Calculated properties

We ran DFT (r2SCAN) on triclinic KVTeO₅ in P-1 and found that its mean atomic volume is 18.1 A^3/atom. In the lab, KVTeO5 (P21/c) shows a volume of 15.41 Å³/atom (293 K, diffraction).
We ran r²SCAN+rVV10 on orthorhombic BaCa₂Pt₃ in Cmcm and found that its mean atomic volume is 24.6 A^3/atom.
When Sc2PdSi in Pmmn is calculated with DFT (r2SCAN), the net magnetic moment μ is 0.00 μB/atom.
When rhombohedral CsPaO₃ in R-3 is calculated with hybrid DFT (HSE06), the computed VBM–CBM gap is 5.47 eV.
When a (110) slab of monoclinic IrB₂ (iridium diboride) in C2/m is calculated with r²SCAN+rVV10, the WF is 5.19 eV.
We ran DFT (r2SCAN) on orthorhombic NdNiAl₄ in Cmcm and found that its volumetric mass density is 4.85 g/cc, its ΔE vs. competing phases is 5 meV/atom and its N(EF) is 0.32 per eV per atom.
We ran r²SCAN on GaSb:Be (N_Be = 10^19 cm⁻³, T_growth = 500 °C, anion share = 0.2) and found that its log10 of the hole concentration in cm⁻³ is 19.23, its EA − EV is 0.00997 eV and its dopant supersaturation is -0.257 eV.
When tetragonal Zr₃AuO in P4/mmm is calculated with DFT (r2SCAN), the volumetric mass density is 9.33 g/cc, the cohesive energy is 6.07 eV atom⁻¹ and the N(EF) is 0.615 per eV per atom.
When PbTaS2 in P63/mmc is calculated with DFT (r2SCAN), the computed VBM–CBM gap is 0.00 eV. Experimentally, PbTaS2 (P63/mmc) has a band gap of 0 eV (a metal, no gap).
We ran r²SCAN+rVV10 on D8m pentamolybdenum trisilicide and found that its E_f is -0.41 eV atom⁻¹. As measured, Mo5Si3 (I4/mcm) has a formation enthalpy of -67 kcal/mol (tetragonal T1, 298 K).
When monoclinic YCCl in C2/m is calculated with r²SCAN+rVV10, the energy barrier for interlayer sliding is 0.98 meV/Å² and the sliding barrier ΔE_slide (larger value if there are two inequivalent gaps) is 0.98 meV/Å².
We ran r²SCAN+rVV10 on hexagonal Ra₃ScPo₂S₃ in P6₃/mcm and found that its E_f is -1.98 eV atom⁻¹.
When the wurtzite copper hydride (10-10) surface is calculated with r²SCAN+rVV10, the E_surf is 0.77 J/m².
We ran hybrid DFT (HSE06) on monoclinic CsCuAu₂S₂ in C2/m and found that its computed smallest direct band-gap energy Eg,dir is 2.52 eV.
When the hexagonal Lu₅Ir₃ (0001) surface in P6₃/mcm (same facet, different termination) is calculated with DFT (r2SCAN), the E_surf is 1.20 J/m².
When Ca3Be2As2S2 in R-3m is calculated with DFT (r2SCAN), the volumetric mass density is 3.24 g/cc, the ΔE vs. competing phases is 8 meV/atom and the cohesive energy is 4.34 eV atom⁻¹.